First-principles data

Crystal	Space group	System	Method	Remark	Result	experiment
Y3GaSe4S2	P1	+1.2% biaxial strain in the (001) plane	HSE06	-	theoretical E_g (direct) 2.566 eV	-
SSe	P1	at 6 GPa	r2SCAN+D4	-	theoretical E_g (direct) 1.413 eV	-
wurtzite MgS	P63mc	started as wurtzite	DD-r2SCANH	-	theoretical E_g (direct) 5.697 eV	-
AgGaP2S5Se	P1	-	HSE06+D3	-	theoretical E_g (direct) 2.383 eV	-
AlAs2In5P4	P3m1	-	r2SCAN+SOC	-	theoretical E_g (direct) 0.653 eV	-
BaN2Si	I-42d	-	HSE06	-	theoretical E_g (direct) 3.652 eV	BaN2Si (Cmce): band gap 4.1 eV (powder, diffuse reflectance)
Ba2CdSeO6	Fm-3m	-	HSE06	-	theoretical E_g (direct) 1.613 eV; median optical transition energy E_med 10.15 eV	-
KOTl	C2/m	under uniaxial strain of -3.6% in the [010] direction	DD-PBE0	-	theoretical E_g (direct) 2.943 eV	-
GeHfS8Zr2	C222	-	HSEsol	-	theoretical E_g (direct) 1.225 eV	-
Bi2Se3	P31c	(10-10) biaxial strain, ε_∥ = +2%, ε_⊥ = 0	PBEsol	-	theoretical E_g (direct) 0.436 eV	unstrained Bi2Se3 (trigonal layered, R-3m): band gap 0.2 eV (optical measurement)
C7H5N	Pc	-	LDA	-	theoretical E_g (direct) 3.430 eV	-
Cl6InPbY	P312	-	HSE06	-	theoretical E_g (direct) 4.736 eV	-
Pb3CdS4	Pmn21	-	PBEsol	doubtful: the gap is so narrow that the bands may be crossed or inverted	theoretical E_g (direct) 0.213 eV	-
Li2Pb2Se3	C2/m	-	r2SCAN	-	theoretical E_g (direct) 1.405 eV	-
BiO12Sb7	P1	-	DD-RSH-CAM	-	theoretical E_g (direct) 3.672 eV	-
CdZn2Se3	P3m1	-	PBEsol	-	theoretical E_g (direct) 0.635 eV	-
NaAg3HfTe4	P-43m	-	r2SCAN	-	theoretical E_g (direct) 2.461 eV	-
Al2BIn2P5	Cm	(010)-plane biaxial strain: -2.4%	HSE06	-	theoretical E_g (direct) 1.467 eV; elastic strain energy 14.70 meV atom⁻¹; direction-averaged in-plane stress σ_ip (positive for tension) -4.872 GPa	-
C16H10O4S10	P-1	at 2 GPa	HSE06+D3(BJ)	-	theoretical E_g (direct) 1.374 eV	-
4H-SZn	P63mc	(11-20)-plane biaxial strain: -0.5%	WC	-	theoretical E_g (direct) 1.907 eV	unstrained SZn (4H, P63mc): band gap 3.85 eV
La4O8Pd	Cmmm	-	r2SCAN	-	theoretical E_g (direct) 1.733 eV	-
BiO4Sc	Cmmm	(010)-plane biaxial strain: +1%	MN12-SX	-	theoretical E_g (direct) 1.972 eV; median optical transition energy E_med 8.221 eV	-
Al2As3Na2	P21/c	(010) biaxial strain, ε_∥ = +2.4%, ε_⊥ = 0	PBEsol	-	theoretical E_g (direct) 1.160 eV	-
monoclinic BaBiO3	C2/m	-	LDA	-	theoretical E_g (direct) 1.239 eV	-
CsSe3	P-1	uniaxial [001] strain of +2.4%, laterally clamped	HSE06	-	theoretical E_g (direct) 1.873 eV	-
α-GeSe	Pnma	-1.5% biaxial strain in the (001) plane	r2SCAN+rVV10	-	theoretical E_g (direct) 0.989 eV	unstrained GeSe (Pnma): smallest direct gap 1.15 eV (single crystal, room-temperature absorption)
C6H6In2Cl2Se4	P-1	at 1 GPa	HSE06+D3	-	theoretical E_g (direct) 4.177 eV	-
HgZn4SeTe4	Cm	at 1.5 GPa	HSE06	-	theoretical E_g (direct) 1.461 eV	-
AsB2P	I-42d	under uniaxial strain of +0.8% in the [001] direction	GFN1-xTB (tight binding)	-	theoretical E_g (direct) 1.654 eV	-
Hg3SSe5Zn3	P3m1	(0001)-plane biaxial strain: +1.2%	HSE06	-	theoretical E_g (direct) 0.591 eV	-
AlLu2O6Sc	C2/m	under uniaxial strain of +3% in the [010] direction	N12	-	theoretical E_g (direct) 3.932 eV	-
Cd2Al2S2Se3	P-3m1	-	HSE06+D3(BJ)	-	theoretical E_g (direct) 1.642 eV; hole effective mass (harmonic mean over directions) 0.464 mₑ	-